Computed values

- CoHf6Br15 [Im-3m]: r2SCAN+rVV10 average volume per atom 27.0 Å3/atom
- Cu3TeS [P21/m]: r2SCAN+rVV10 average volume per atom 18.1 Å3/atom
- ZrRhIn [Pnma]: r2SCAN average volume per atom 19.4 Å3/atom
- Ho2Fe17C3 [R-3m]: r2SCAN average volume per atom 12.4 Å3/atom
- Zr3InN [Cmcm]: r2SCAN average volume per atom 18.5 Å3/atom
- Y3Ga12Al [P4/mmm]: r2SCAN average volume per atom 18.7 Å3/atom
- RuAg2Zn5 [I4/mmm]: r2SCAN average volume per atom 14.5 Å3/atom
- Cs3TbF6 [Fm-3m]: r2SCAN average volume per atom 24.7 Å3/atom [experimental value: volume = 23.53 Å³/atom (diffraction)]